| Compound | Symmetry | System | Theory | Remark | Atomic volume [A^3/atom] | measured |
|---|---|---|---|---|---|---|
| B2 RuAl | - | -0.75% biaxial strain in the (110) plane | DFT (LDA) | - | 13 | unstrained RuAl (Pm-3m): volume 13.39 Å³/atom (diffraction) |
| MgCdSnS3 | #156 | -0.5% biaxial strain in the (11-20) plane | r²SCAN-L | - | 21 | - |
| Ti3Cu4 | #139 | -1% uniaxial strain along [001] | HISS | - | 14 | unstrained Ti3Cu4 (I4/mmm): volume 13.86 Å³/atom (diffraction) |
| Al2BPAs2 | #156 | at 3 GPa | DFT-r2SCAN | - | 19 | - |
| Ca2YS3 | #164 | - | DFT-PBEsol | - | 21 | - |
| TiGa | #62 | - | PET-MAD-S 1.6 (machine-learned potential) | - | 16 | - |
| FrTl2NbS4 | I-42m | - | r²SCAN+D3(BJ)-ATM | - | 32 | - |
| BaCu2GeS3Se | P1 | +1% biaxial strain in the (100) plane | PET-OMat-S (machine-learned potential) | doubtful: this method may have relaxed the cell to another structure than the given one | 25 | - |